tetragonal As1 La1 Pd1 Rh1 Sb1 (P4/nmm); OFR2 (remark: doubtful: it includes the strain energy of another functional's geometry); formation energy: -1.02 eV per atom
D023 MnPd3 (I4/mmm); DFT-r2SCAN; volume: 15.0 Å³ per atom; vs measured: volume 14.83 Å³/atom (diffraction)
cubic Ca6 N1 Zn2 (Fm-3m); DFT-PBEsol; theoretical band gap: 0.00 eV
trigonal Mo2 S2 Se4 Ti1 (P3m1), -1% uniaxial strain along [1-100]; rev-vdW-DF2; density of states within about 0.2 eV of the Fermi level: 0.274 states/eV per atom; energy relative to the unstrained cell: 1.016 meV/atom; uniaxial stress, positive in tension: -1.526 GPa